Calculated properties

Crystal, Space group, System, experiment, Theory, Remark, Computed band gap [eV]
SrAl2Te4, I422, -, -, ωB97X, -, 6.3
WSe2O, P4/mmm, -, -, LDA, -, 0.0
tetragonal AlAu2Pt, I4/mcm, -, -, BEEF-vdW, -, 0.0
quaternary Heusler CoMnNiSn, -, under biaxial strain of -0.5% in the (001) plane, -, HISS, -, 0.0
hexagonal manganese(II) telluride (MnTe), P6_3mc, lattice parameters set to CdTe values, "MnTe (P63mc): band gap 2.5 eV (film, 100 nm, Tauc plot from transmittance and reflectance)", GGA-PBEsol, -, 0.1
rhombohedral S2Se2Sn7Te3, R-3m, -, -, HSE12, -, 0.0
monoclinic GeNb2O8Sr, C2/m, under biaxial strain of -2% in the (001) plane, -, SOGGA11-X, -, 7.8
tetragonal Ba4InZn, P4/mmm, lattice parameters set to Sr4ZnIn values, -, optB88-vdW, -, 0.0
MgZn3S4, P-43m, -, "Zn0.75Mg0.25S (alloy, P63mc): band gap 3.95 eV (film, 300 K, optical transmission)", evGW0@PBEsol, -, 3.7
orthorhombic Al2MgTi5, Cmmm, -, -, PBEsol+SOC, -, 0.0
rhombohedral Cd3GeI8, R-3m, -, -, HSE, -, 2.5
cubic Li7Ni, Fm-3m, -, -, HISS, -, 0.0
cubic CrMoW2, Fm-3m, -, -, HSEsol, -, 0.0
Ga5P4Sb, R3m, -, -, HISS, -, 0.9
ilmenite-type zinc metatitanate, R-3, -, band gap 3.06 eV, GGA-PBEsol, -, 3.1
tetragonal AgInS4Zn2, I-42m, -, Ag0.5In0.5ZnS2 (alloy): optical gap 1.95 eV (solid solution of ZnS and AgInS2), optB88-vdW, -, 1.0
tetragonal Pt2Si2TiZr, P-4m2, under biaxial strain of -1.6% in the (100) plane, -, HSE, -, 1.7
monoclinic ordered Ge0.25Si0.75O2, P2/m, -, -, HSE, -, 6.1
rhombohedral Ba2GeI6, R-3m, -, -, HSE06+D3(BJ), -, 2.1
NaScRuH6, F-43m, -, -, DD-RSH-CAM+SOC, -, 4.6
rhombohedral As2LuNaO6, R3, -, -, r2SCAN+D3(BJ)-ATM, -, 1.5
orthorhombic Al2NbTaV2, Imm2, -, -, HSE, -, 0.0
CsLaIn2I6, R3, -, -, LDA, -, 1.9
HfTi3Ru2Pt2Sb4, C2, -, -, GGA-PBEsol, -, 0.8
trigonal silver aluminum disulfide (AgAlS2), P3m1, "biaxially strained by +1% in the (10-10) plane, cell otherwise fixed", "unstrained AgAlS2 (I-42d): band gap 3.13 eV (single crystal, room-temperature gap)", r2SCAN+D3(BJ), -, 2.2
orthorhombic Br3Cs3CuFr, Amm2, -, -, r²SCAN, -, 2.5
ilmenite-type LN, -, -, "LiNbO3 (trigonal, R3c): band gap 4.2 eV (single crystal)", TPSSh, -, 5.1
tetragonal Au2Si2Sr, I4/mmm, lattice parameters set to SrCu2Si2 values, -, HLE17, -, 0.0
hexagonal N3Ta2V, P6_3/mmc, -, -, HSE, -, 0.0
rhombohedral lanthanum orthoferrite, -, -, -, HSE, doubtful, 1.9
half-Heusler GePtTi, F-43m, "uniaxial ε_[111] = +2%, ε⊥ = 0", -, LDA, -, 0.8
trigonal As2Ga3N, P3m1, -, -, r²SCAN, -, 0.0